Within DFT (PBEsol), rocksalt InN (+2.4% equibiaxial strain in (001)) (remark: without LO-TO splitting) is found to have a highest phonon wavenumber at q = 0 (without LO–TO splitting) of 357 cm⁻¹. In experiments on InN (F-43m), the highest zone-centre phonon is 457 cm⁻¹ (film, Raman scattering).